Simulation summary

Compound, Symmetry, System, Method, Remark, Result, experimental value
hexagonal LiBa3Ru2O9, "P63/mmc, #194", -, PBE, not the ground state, spin polarisation near the Fermi level 52.19 %, -
ReNbS2Te2, -, "2D slab, +3.6% biaxial strain in its plane", SevenNet-0 (machine-learned potential), -, "energy relative to the unstrained cell 18.92 meV/atom; mean in-plane stress, positive in tension 2.353 N/m", -
orthorhombic BiCrS2Br2, "Pmm2, #25", +2.4% uniaxial strain along [010], rev-vdW-DF2, -, magnetic moment 0.50 μB per atom, -
cubic Ni21B6Pb2, "Fm-3m, #225", -, PBE, -, largest spin moment on one atom 0.230 μB, -
Föppl-structure LiO, -, +1.5% biaxial strain in the (0001) plane, GW (G0W0 from PBE), -, calculated band gap 5.35 eV, "unstrained LiO (P63/mmc): optical gap = 3.0 eV (powder, 295 K, UV/Vis diffuse reflectance)"
HfZr2TiO8, Amm2, at 16 GPa, PBEsol, -, calculated band gap 2.76 eV, -
layered hexagonal AlN, "P63/mmc, #194", -0.75% biaxial strain in the (10-10) plane, rev-vdW-DF2, -, volume 9.8 Å³ per atom, unstrained AlN (P63mc): volume = 10.43 Å³/atom (diffraction)
monoclinic Ge5Si2C3, "Cm, #8", at 8 GPa, r2SCAN, -, longest distance from Ge to its first shell of neighbours 2.810 Å; change in volume -6.179 %, -